Crystal, Symmetry, System, Method, Remark, Result, observed
monoclinic In2Ga5P4As3, Cm, "Sn_Ga defect (site 2 of 5), 1 in 10", r²SCAN, -, a-axis length 17.56 angstrom; cell length b 4.085 angstrom; c-axis lattice parameter 9.825 angstrom; mean distance between the dopant and its 4 nearest neighbours 2.599 angstrom; relative change in mean atomic volume 2.682 %, -
monoclinic Pd2Ag5, C2/c, -, r²SCAN, -, a-axis length 12.70 angstrom; cell length b 4.923 angstrom; c-axis lattice parameter 7.414 angstrom; calculated density 10.79 g/cm³; average nearest-neighbour interatomic distance 2.826 angstrom; interaxial angle β in the conventional cell 92.65 deg, -
rhombohedral antimony tritelluride, R-3m, -, HSE06+D3, -, a-axis length 4.257 angstrom; c-axis lattice parameter 30.90 angstrom, "a = 4.267, c = 30.468 Å (rhombohedral layered tetradymite type, 300 K, hexagonal setting, powder XRD)"
hexagonal titanium monosulphide, P-6m2, "Br_S defect, 1 in 18", r²SCAN, -, a-axis length 3.278 angstrom; c-axis lattice parameter 3.221 angstrom; mean distance between the dopant and its 6 nearest neighbours 2.567 angstrom; relative change in mean atomic volume 1.042 %, -
inverse perovskite Ca3TlN, -, "Cd_Ca defect, 1 in 24", r²SCAN, -, a-axis length 4.899 angstrom; mean distance between the dopant and its 2 nearest neighbours 2.469 angstrom; relative change in mean atomic volume -1.065 %, -
orthorhombic AuCuZn2, Pmmn, -, r²SCAN, -, a-axis length 4.414 angstrom; cell length b 5.598 angstrom; c-axis lattice parameter 4.564 angstrom, -
cubic ZrNbAl4, F-43m, -, r²SCAN, -, a-axis length 7.363 angstrom, -
trigonal Fe5Co7, P3m1, "Ir_Co defect (site 7 of 7), 4.76% Ir", GGA-PBEsol, doubtful, a-axis length 2.455 angstrom; c-axis lattice parameter 24.02 angstrom; mean distance between the dopant and its 12 nearest neighbours 2.470 angstrom; relative change in mean atomic volume 1.523 %, -
hexagonal WRh3, P6_3/mmc, "In_Rh defect, 1 in 18", r²SCAN, -, a-axis length 5.499 angstrom; c-axis lattice parameter 4.380 angstrom; mean distance between the dopant and its 12 nearest neighbours 2.776 angstrom; relative change in mean atomic volume 1.866 %, -
α-strontium metasilicate, C2/c, "Sb_Si defect (site 2 of 2), 1 in 6", r²SCAN, -, a-axis length 12.31 angstrom; cell length b 7.158 angstrom; c-axis lattice parameter 11.14 angstrom; mean distance between the dopant and its 4 nearest neighbours 1.961 angstrom; relative change in mean atomic volume 2.411 %, -
tetragonal CuHg2BSe4, I-4, "Cd_Cu defect, 1 in 5", r²SCAN, -, a-axis length 5.885 angstrom; c-axis lattice parameter 10.61 angstrom; mean distance between the dopant and its 4 nearest neighbours 2.630 angstrom; relative change in mean atomic volume 2.396 %, -
cubic Pd8Al15Co, F-43m, -, r²SCAN, -, a-axis length 11.79 angstrom, -
SrIrCoO6, P312, -, r²SCAN, -, a-axis length 5.050 angstrom; c-axis lattice parameter 5.285 angstrom, -
LiCrP2O7, P21, "As substituting for O (site 1 of 7), 1 in 28", r²SCAN, -, a-axis length 4.904 angstrom; cell length b 8.045 angstrom; c-axis lattice parameter 7.038 angstrom; average distance from the dopant atom to the nearest neighboring atom 2.190 angstrom; relative change in mean atomic volume 3.796 %, -
tetragonal Mg4Au5Cu, P4/mmm, "Mn_Mg defect (14-fold site), 25% Mn", r²SCAN, "doubtful: the k-mesh, or the interpolation on it, may be too coarse", a-axis length 3.216 angstrom; c-axis lattice parameter 16.11 angstrom, -
monoclinic FeAs4, C2/m, -, GGA-PBEsol, -, a-axis length 10.25 angstrom; cell length b 3.733 angstrom; c-axis lattice parameter 4.910 angstrom; calculated density 6.644 g/cm³; average nearest-neighbour interatomic distance 2.318 angstrom; interaxial angle β in the conventional cell 108.9 deg, -
orthorhombic Co3NiSiGe, Pmn2_1, -, r²SCAN, -, a-axis length 3.758 angstrom; cell length b 4.952 angstrom; c-axis lattice parameter 7.090 angstrom, -
rhombohedral Mo4C3, R3m, -, r²SCAN, -, a-axis length 3.014 angstrom; c-axis lattice parameter 29.92 angstrom, -
orthorhombic Ni3Cu2Al5, Cmmm, -, r²SCAN, -, a-axis length 4.072 angstrom; cell length b 20.42 angstrom; c-axis lattice parameter 2.924 angstrom; calculated density 5.983 g/cm³; average nearest-neighbour interatomic distance 2.469 angstrom; minimum distance between any two atoms 2.451 angstrom, -
monoclinic Sb4P3Se, Pm, -, GGA-PBEsol, -, a-axis length 7.001 angstrom; cell length b 3.824 angstrom; c-axis lattice parameter 7.206 angstrom; calculated density 5.908 g/cm³; average nearest-neighbour interatomic distance 2.670 angstrom; average bond length from Sb to its 6 closest atoms 2.864 angstrom, -
zincblende cuprous iodide, -, -, r²SCAN, -, a-axis length 6.023 angstrom; calculated density 5.790 g/cm³; average nearest-neighbour interatomic distance 2.608 angstrom; minimum distance between any two atoms 2.608 angstrom, "a = 6.043 Å (sphalerite, 298 K), density 5.71 g/cm³ (marshite, X-ray density from cell)"
cubic Nb3Ir, Pm-3n, "Al_Ir defect, 1 in 8", r²SCAN, -, a-axis length 5.151 angstrom; mean distance between the dopant and its 12 nearest neighbours 2.876 angstrom; relative change in mean atomic volume 0.054 %, -
AgBiSF2, Cmcm, -, HSE, -, a-axis length 3.855 angstrom; cell length b 14.55 angstrom; c-axis lattice parameter 7.235 angstrom; calculated density 6.333 g/cm³; average nearest-neighbour interatomic distance 2.339 angstrom; minimum distance between any two atoms 2.328 angstrom, -
orthorhombic HfNb2IrO8, Cmmm, -, r²SCAN, -, a-axis length 6.787 angstrom; cell length b 6.818 angstrom; c-axis lattice parameter 6.098 angstrom, -
tetragonal MgV2O4, I4_1/amd, "Bi_V defect, 1 in 8", r²SCAN, -, a-axis length 6.037 angstrom; c-axis lattice parameter 8.579 angstrom; mean distance between the dopant and its 6 nearest neighbours 2.293 angstrom; relative change in mean atomic volume 6.185 %, -
orthorhombic BaYCuS3, Cmcm, "Pb_Cu defect, 1 in 6", r²SCAN, -, a-axis length 4.100 angstrom; cell length b 13.65 angstrom; c-axis lattice parameter 10.26 angstrom; mean distance between the dopant and its 4 nearest neighbours 2.714 angstrom; relative change in mean atomic volume 3.314 %, -
tetragonal calcium molybdenum oxide, I4_1/amd, -, HSE, -, a-axis length 7.377 angstrom; c-axis lattice parameter 6.620 angstrom; calculated density 3.688 g/cm³; average nearest-neighbour interatomic distance 1.858 angstrom; minimum distance between any two atoms 1.753 angstrom, "CaMoO4 (powellite, tetragonal, I41/a): density 4.256 g/cm³ (X-ray)"
ordered Sb2S0.5Te2.5, -, free-standing 2D crystal, GGA-PBEsol, -, a-axis length 4.171 angstrom; cell length b 7.205 angstrom; thickness between the outermost atoms 7.338 angstrom, -
monoclinic ordered Zr0.5Ti0.5Se2, P2/m, "Al_Zr defect, 1 in 4", r²SCAN+D3(BJ), -, a-axis length 6.006 angstrom; cell length b 3.646 angstrom; c-axis lattice parameter 6.331 angstrom; mean distance between the dopant and its 6 nearest neighbours 2.559 angstrom; relative change in mean atomic volume -2.502 %, -
tetragonal BeCd3S4, I-42m, "Br_S defect, 12.5% Br", r²SCAN, -, a-axis length 5.755 angstrom; c-axis lattice parameter 11.24 angstrom; average distance from the dopant atom to the nearest neighboring atom 2.500 angstrom; relative change in mean atomic volume 5.448 %, -
Ti2MoNi, Fm-3m, -, r²SCAN, -, a-axis length 6.132 angstrom; calculated density 7.211 g/cm³; average nearest-neighbour interatomic distance 2.655 angstrom; average bond length from Ni to its 8 closest atoms 2.655 angstrom, -
InAsS3, Pnma, -, r²SCAN+D3(BJ), -, a-axis length 9.501 angstrom; cell length b 3.676 angstrom; c-axis lattice parameter 13.20 angstrom, -